crystal, symmetry, case, functional, volume [Å³ per atom], expt.
CsCl-type rubidium iodide, Pm-3m, -, LDA, 38.3, RbI (Fm-3m): volume 49.21 Å³/atom (diffraction)
CdS₂SeZn₂, C222, biaxially strained by +1% in the (001) plane, HSE06, 20.6, -
Cd₃O₄Zn, P-43m, biaxially strained by +0.5% in the (110) plane, MACE-MPA-0+D3(BJ) (machine-learned potential), 15.4, -
Br₄Te₄TiZr, C2, -, rev-vdW-DF2, 30.4, -
Na2SrSnTe4, I-42m, -, MS1, 32.6, -
Hf3Sn2SSe9, P3m1, -, r2SCAN+rVV10, 25.4, -
As₂C₂Nb₃Ta, P3m1, -, r²SCAN, 14.3, -
Ge₆PbSi₂Sn₇, Pm, -, GFN1-xTB (tight binding), 28.6, -